MACE-MPA-0 (machine-learned potential) predicts that AlZnRh2 (Fm-3m, #225) (-1% uniaxial deformation along [001]) (remark: without LO-TO splitting) has a highest phonon wavenumber at q = 0 (without LO–TO splitting) of 284 cm⁻¹.

r²SCAN+D3(BJ) gives Ca3Sb2S4Te2 (R-3m, #166) (under biaxial strain of +1.5% in the (0001) plane) (remark: without LO-TO splitting) a highest phonon wavenumber at q = 0 (without LO–TO splitting) of 309 cm⁻¹.

rigid-ion Morse (force field) predicts that ZrGeO4 (I41/amd) (remark: without LO-TO splitting) has a highest phonon wavenumber at q = 0 (without LO–TO splitting) of 1042 cm⁻¹. In the lab, ZrGeO4 (I41/a) shows a highest zone-centre phonon of 802 cm⁻¹ (powder, Raman spectroscopy).

DFT (PBEsol) gives AlB2-type TiB2 (P6/mmm) (+2.4% biaxial strain in the (10-10) plane) (remark: without LO-TO splitting) a highest phonon wavenumber at q = 0 (without LO–TO splitting) of 898 cm⁻¹.

r2SCAN meta-GGA gives YBa (Cmmm, #65) (remark: without LO-TO splitting) a highest phonon wavenumber at q = 0 (without LO–TO splitting) of 96 cm⁻¹.

DFT (PBEsol) gives AlMg3Ba2 (R-3m, #166) (remark: without LO-TO splitting) a highest phonon wavenumber at q = 0 (without LO–TO splitting) of 236 cm⁻¹.

DFT (PBEsol) gives GaZn2AgBa (Imm2, #44) (at a pressure of 2 GPa) (remark: without LO-TO splitting) a highest phonon wavenumber at q = 0 (without LO–TO splitting) of 188 cm⁻¹.

r2SCAN meta-GGA predicts that CsCl-type InPd (+1.6% uniaxial deformation along [110]) (remark: without LO-TO splitting) has a highest phonon wavenumber at q = 0 (without LO–TO splitting) of 146 cm⁻¹.

DFT-LDA gives NbAs (I41md, #109) (+5.4% shear, axes [100] and [001]) (remark: without LO-TO splitting) a highest phonon wavenumber at q = 0 (without LO–TO splitting) of 288 cm⁻¹. Experimentally, NbAs (I41md) has a highest zone-centre phonon of 268 cm⁻¹ (at room temperature, by Raman spectroscopy, on a single crystal).

PET-MAD-S 1.6 (machine-learned potential) predicts that chalcopyrite InCuS2 (I-42d, #122) (under biaxial strain of +2% in the (001) plane) (remark: without LO-TO splitting) has a highest phonon wavenumber at q = 0 (without LO–TO splitting) of 307 cm⁻¹. As measured, unstrained InCuS2 (I-42d) has a highest zone-centre phonon of 328 cm⁻¹ (infrared spectroscopy).

r2SCAN meta-GGA predicts that SrAl2O4 (Pnma) (remark: without LO-TO splitting) has a highest phonon wavenumber at q = 0 (without LO–TO splitting) of 775 cm⁻¹.

PET-MAD-S 1.6 (machine-learned potential) predicts that Bi3Y3La3Te2Se (Cm, #8) (at a pressure of 2 GPa) (remark: without LO-TO splitting) has a highest phonon wavenumber at q = 0 (without LO–TO splitting) of 155 cm⁻¹.

DFT (PBEsol) predicts that half-Heusler NiLuSb (remark: without LO-TO splitting) has a highest phonon wavenumber at q = 0 (without LO–TO splitting) of 196 cm⁻¹.

EDIP (force field) gives open-framework Si (Si24) (under biaxial strain of +1% in the (010) plane, other dimensions fixed) (remark: without LO-TO splitting) a highest phonon wavenumber at q = 0 (without LO–TO splitting) of 592 cm⁻¹. Experimentally, unstrained Si (diamond cubic, Fd-3m) has a highest zone-centre phonon of 520 cm⁻¹ (single crystal, micro-Raman).

DFT (PBEsol) gives GaNi4Ti (F-43m, #216) (remark: without LO-TO splitting) a highest phonon wavenumber at q = 0 (without LO–TO splitting) of 436 cm⁻¹.

SevenNet-l3i5 (machine-learned potential) predicts that SnAu4Pd (C2/m, #12) (under biaxial strain of +2.25% in the (010) plane, other dimensions fixed) (remark: without LO-TO splitting) has a highest phonon wavenumber at q = 0 (without LO–TO splitting) of 107 cm⁻¹.